Simulation summary

crystal & space group & system & lab value & theory & V/N [A^3/atom] \\
\hline
cubic CuAl3 & Pm-3m & - & - & PET-OMat-S (machine-learned potential) & 15.0 \\
tetragonal PtNi3Si4 & P4/mmm & - & - & r2SCAN & 11.8 \\
trigonal CdHgSSe & P3m1 & - & - & PBEsol+D3 & 25.6 \\
monoclinic Au3InBi & P2/m & -3% biaxial strain in the (001) plane & - & SevenNet-l3i5 (machine-learned potential) & 24.4 \\
trigonal HfTa5C6 & P-3m1 & - & - & PBEsol & 11.1 \\
Se3Cl2 & P21/c & -2.4% uniaxial strain along [100] & - & r2SCAN+D3(BJ) & 25.8 \\
rock-salt PbTe & Fm-3m & +2.4% uniaxial strain along [001] & unstrained PbTe (Fm-3m): volume = 33.36 Å³/atom (120 K, diffraction) & GFN1-xTB (tight binding) & 30.9 \\
monoclinic Ga2Al2SiO8 & C2/m & - & - & PET-MAD-S 1.6 (machine-learned potential) & 9.9 \\
Fe & P4132 & - & Fe (Im-3m): volume = 11.64 Å³/atom (10 K, diffraction) & MEAM (force field) & 12.0 \\
CoNi2Cu3Sn2 & Pm & +3% uniaxial strain along [100] & - & LDA & 12.8 \\
RbAgCrF6 & Imma & - & - & PBE+U & 16.7 \\
BiTaO4 & Cmmm & - & BiTaO4 (Pnna): volume = 13.72 Å³/atom (diffraction) & PBE & 14.5 \\